Simulation summary

a double perovskite MgLa2TiO6(010) slab (5.6 Å thick layer) was studied in PBEsol, where its specific surface energy equals 1.12 J/m². Within optB88-vdW, the neutral Te vacancy (V_Te) in α-GeTe (R3m, No. 160) (32-atom simulation cell, Te-rich chemical potentials) is found to have a defect formation energy of 2.46 eV. Within WC, Ir-site Cu (Cu_Ir) (site 5 of 6) in Ir11Ni (P-6m2, No. 187) (dopant: Cu, 9.09%) is found to have a D(E) averaged from about 0.4 eV below to about 0.4 eV above EF of 1.251 states/eV per atom. Within PBEsol, low-temperature LaIr2Si2 (remark: doubtful: it includes the strain energy of another functional's geometry) is found to have an enthalpy of formation of -1.07 eV atom⁻¹. high-temperature BaGeO3 was studied in PBE0@PBE (remark: doubtful: the k-mesh, or the interpolation on it, may be too coarse), where its theoretical band gap equals 6.23 eV. Within SevenNet-0 (machine-learned potential), the neutral Si vacancy (V_Si) in β-Si3N4 (28-atom simulation cell, N-rich chemical potentials) is found to have a defect formation energy of 8.21 eV. Within PBE, an ordered Cd0.5Hg0.5S(11-20) slab (R3m, No. 160) (6.3 Å thick layer) is found to have a theoretical band gap of 1.28 eV. Within SevenNet-0 (machine-learned potential), neutral antisite Se on the S sublattice (Se_S) (site 2 of 2) in ordered CdS0.5Se0.5 (P3m1, No. 156) (pure-element reservoirs, 32-atom supercell) is found to have a defect formation energy of 0.01 eV. Within LDA (VWN), TiCo6Si5Ge (P-6m2, No. 187) (remark: doubtful: it includes the strain energy of another functional's geometry) is found to have an excess enthalpy over a mechanical mixture of P6/mmm TiCo6Ge6 and P6/mmm TiCo6Si6 of 11.18 meV per atom. Within HSEsol, the (010) surface of AgBiS (Pnma) (4.4 Å film) is found to have a VBM depth below vacuum of 5.50 eV. Within PET-OMat-S (machine-learned potential), InSn (C2/m, No. 12) is found to have an enthalpy of formation of 0.00 eV atom⁻¹. The neutral Si vacancy (V_Si) in SiO2 (P6322, No. 182) (simulation box of 36 atoms) was studied in revPBE+D3, where its theoretical maximum bandgap in the neighbourhood of the Fermi energy equals 4.574 eV and its theoretical energy gap between occupied and unoccupied states equals 0.168 eV. In experiments on undoped SiO2 (phase not stated), the band gap is 8.8 eV (approximate value). Within r2SCAN, a monoclinic AlNbO4(100) slab (11.6 Å thick layer) (remark: doubtful: it includes the strain energy of another functional's geometry) is found to have a specific surface energy of 1.58 J/m². CdPb3Sn2S6 (Pm) was studied in PBE, where its excess enthalpy over a mechanical mixture of P21/m Pb2SnS3 and P21/m Cd2SnS3 equals 12.83 meV per atom. an InBNP(11-20) slab (P3m1, No. 156) (10.1 Å thick layer) was studied in MACE-MPA-0 (machine-learned potential), where its specific surface energy equals 0.49 J/m². claudetite (As2O3) (P21/c, No. 14) was studied in HSE06@PBE, where its theoretical minimum direct band gap equals 5.114 eV. In the lab, As2O3 (P21/c) shows a band gap of 4.0 eV (monoclinic). B2 SrCd was studied in r2SCAN, where its volume per atom equals 32.9 Å³/atom. Measurements on SrCd (Pm-3m) find a volume of 32.07 Å³/atom (diffraction). Within PBE0@PBE, a ZnO(10-10) slab (5.7 Å thick layer) is found to have an EA of 4.09 eV. Measurements on the (10-10) surface of ZnO (P63mc) find an electron affinity of 4.6 eV ((10-10) face). The neutral N vacancy (V_N) (next to 3 Hf and 3 Zr) in Hf2Zr2N3 (R3m, No. 160) (simulation box of 28 atoms) was studied in PBE, where its average outward breathing displacement of the defect's nearest neighbours equals 0.030 Å and its max. displacement of host atoms equals 0.082 Å. a CsSbF6(11-20) slab (R-3, No. 148) (11.3 Å thick layer) was studied in r2SCAN, where its average nearest-neighbor distance ⟨dNN⟩ equals 2.045 Å, its film thickness (nucleus to nucleus) equals 10.82 Å and its shortest interatomic distance equals 1.888 Å. Within PBEsol, Al-site Zn (Zn_Al) in rock salt AlAs (Fm-3m, No. 225) (dopant: Zn, 12.5%) is found to have an a of 5.250 Å, a mean distance between the dopant and its 6 nearest neighbours of 2.632 Å and a per-atom volume change ΔV/V0 of -0.143 %. ZrSnO4 (I41/a, No. 88) was studied in MACE-MPA-0 (machine-learned potential), where its volume per atom equals 11.9 Å³/atom. Within LDA, the neutral Y vacancy (V_Y) in YSc2InN4 (R3m, No. 160) (simulation box of 32 atoms) (remark: doubtful) is found to have a net spin magnetization integrated over the cell of 0.411 Bohr magnetons and a maximum local spin moment of 0.187 Bohr magnetons. Within rev-vdW-DF2, Bi substituting for Hf in HfTaTe4 (P-3m1) (1 in 4) is found to have a substitution energy E_sub of 3.46 eV. a CoTiO3(0001) slab (R-3, No. 148) (9.2 Å thick layer) was studied in PBEsol, where its average nearest-neighbor distance ⟨dNN⟩ equals 1.879 Å, its film thickness (nucleus to nucleus) equals 7.496 Å and its shortest interatomic distance equals 1.823 Å. Within PBE0, the neutral Si vacancy (V_Si) in TiSiN2O (Cc, No. 9) (simulation box of 30 atoms) (remark: doubtful) is found to have a theoretical maximum bandgap in the neighbourhood of the Fermi energy of 2.772 eV. Within PBE, Ga3Al5Sb3As5 (Cm) is found to have a volume per atom of 26.0 Å³/atom. Within WC, the neutral Al vacancy (V_Al) (next to 1 As and 3 P) in ordered AlP0.5As0.5 (R3m, No. 160) (simulation box of 28 atoms) (remark: doubtful: the moment doesn't fit the electron count, so bands are partly filled on this k-mesh) is found to have a theoretical maximum bandgap in the neighbourhood of the Fermi energy of 1.179 eV and a theoretical energy gap between occupied and unoccupied states of 0.000 eV. O-site N (N_O) (site 3 of 3) in CrO3 (Ama2, No. 40) (site fraction 1/24) was studied in r2SCAN+rVV10, where its theoretical maximum bandgap in the neighbourhood of the Fermi energy equals 1.078 eV and its theoretical energy gap between occupied and unoccupied states equals 1.078 eV. Experimentally, undoped CrO3 (Ama2) has a band gap of 2.0 eV. VSi2 (P3112, No. 151) was studied in PBEsol, where its D(E) averaged from about 0.4 eV below to about 0.4 eV above EF equals 0.464 states/eV per atom. A two-dimensional crystal of V2F3Br3 was studied in PBE, where its magnetic moment per atom equals 0.50 Bohr magnetons per atom. Within r2SCAN, Pd2SnGe (Pmn21) is found to have a D(E) averaged from about 0.4 eV below to about 0.4 eV above EF of 0.252 states/eV per atom.